DFT results

Compound & Symmetry & Theory & Remark & Result & expt. \\
\hline
Cu$_{6}$HfY$_{2}$ & P6/mmm & PET-OMat-S (machine-learned potential) & without LO-TO splitting & highest-frequency Γ mode without LO–TO splitting 246 1/cm & - \\
K & Im-3m & r2SCAN & - & volume per atom 76.1 Å³/atom & volume = 71.77 Å³/atom (66 K, diffraction) \\